First-principles data

According to HSE06, PtNiO4 (space group P-3m1) (ε_[0001] = -1%, uniaxial) has a theoretical smallest direct gap of 1.581 eV and a hole mass (harmonic mean over directions) of 2.112 m_e.
At the PBEsol level, Sn2IrLi (space group Cmcm) shows a formation energy of -0.35 eV/atom.
At the WC level, Zr2Ti4GeAs2 (space group Amm2) (at 3 GPa) shows a density of states within about 0.2 eV of the Fermi level of 0.536 states/eV per atom.
According to HSE06, Sn2BiScPb2O9 (space group Cmmm) (remark: doubtful: it includes the strain energy of another functional's geometry) has a formation energy of -1.65 eV/atom.
At the vdW-DF-C09 level, Ba2Ge2AsP3 (space group C2) (ε_[001] = -0.8%, uniaxial) shows an energy relative to the unstrained cell of 0.380 meV/atom and a uniaxial stress, positive in tension of -0.594 GPa.
According to PET-OMat-S (machine-learned potential), Al5Pd2Ba (space group Immm) has a shear modulus (Hill average) of 38.47 GPa, a Young's modulus (Hill average) of 96.93 GPa, a Poisson's ratio (Hill average) of 0.260, a longitudinal speed of sound in a polycrystal of 4.875 km/s, a transverse speed of sound in a polycrystal of 2.776 km/s and an elastic Debye temperature of 337.5 K.
At the r²SCAN+D3(BJ) level, As2SeS2O2 (space group C2/c) shows a mean electron effective mass of 1.19 m_e.
According to rev-vdW-DF2, C10H16N4O4 (space group P2_1/c) (1 GPa) has a volume of 8.9 Å³/atom. As measured, C10H16N4O4 (P21/c) at ambient pressure has a volume of 9.65 Å³/atom (diffraction).
At the PBEsol+DMFT level, RbCuScF6 (space group P312) (on the lattice of RbCuAlF6) shows a largest lasting moment of a d shell in the paramagnet of 0.955 μB and a largest instantaneous moment of a d shell of 0.979 μB.
At the r²SCAN level, Hf2Cu2In2Se5S (space group Pm) (+3% axial strain along [100] at fixed cross-section) shows a mean distance to the nearest neighbour of 2.615 Å, a shortest distance from Cu to its first shell of neighbours of 2.287 Å and a longest distance from Cu to its first shell of neighbours of 2.673 Å.
According to HSE03, Ca3GeO (space group Imma) (+2% axial strain along [100] at fixed cross-section) has a theoretical smallest direct gap of 0.438 eV. In experiments on Ca3GeO (Imma), the optical gap is 0.8 eV (from a Tauc plot for a direct gap, at room temperature, by diffuse reflectance, on a pressed powder).
At the HSE06 level, SrH2F4 (space group Fddd) shows a bulk modulus of 47 GPa.
According to rev-vdW-DF2, HfZrVTe6 (space group R3) has a net magnetic moment of 0.18 μB/atom.
At the r²SCAN+SOC level, YNi2Mg3 (space group P6/mmm) shows a theoretical band gap of 0.00 eV.
According to HSE06, SiGe5N8 (space group Pm) (+5.4% [001]/[010] shear strain) has a theoretical band gap of 4.20 eV.
According to r²SCAN, CdZnSr4Si4O2S12 (space group P-4) (ε_[100] = +1%, uniaxial) has an energy relative to the unstrained cell of 0.470 meV/atom and a uniaxial stress, positive in tension of 0.654 GPa.
According to LDA, URhGa5 (space group P4/mmm) has a volume of 16.9 Å³/atom.
At the HSE12 level, LiMgP (space group P4/nmm) shows a volume of 15.7 Å³/atom.
According to rVV10, CBr2Se4 (space group Pna2_1) (ε_[010] = -1.5%, uniaxial) (remark: doubtful: it relaxed to a cell whose proportions differ from the given one's by over 8%) has a volume of 26.8 Å³/atom. Experiment gives unstrained CBr2Se4 (Pna21) a volume of 26.82 Å³/atom (diffraction).
According to PBEsol, AlNa2F5 (space group Immm) has a formation energy of -3.22 eV/atom.
According to rev-vdW-DF2, GaAlZnCoSc4 (space group R3m) (remark: doubtful: it includes the strain energy of another functional's geometry) has a formation energy of -0.47 eV/atom.
At the SevenNet-l3i5 (machine-learned potential) level, nine-layer rhombohedral barium ruthenium trioxide (ε_[1-100] = +1.5%, uniaxial) shows an energy relative to the unstrained cell of 1.161 meV/atom and a uniaxial stress, positive in tension of 1.724 GPa.
According to PBEsol, PdRbCsSe2 (space group C2/m) (C2/m ordered phase, 43% dissimilar pairs) has a theoretical band gap of 0.83 eV.
At the r²SCAN level, Zn3Pt4Mg (space group I4/mmm) shows a lattice constant a of 4.066 Å, a lattice constant c of 14.00 Å, a density of 14.36 g/cm³, a mean distance to the nearest neighbour of 2.668 Å, a shortest distance from Zn to its first shell of neighbours of 2.655 Å and a longest distance from Zn to its first shell of neighbours of 2.875 Å.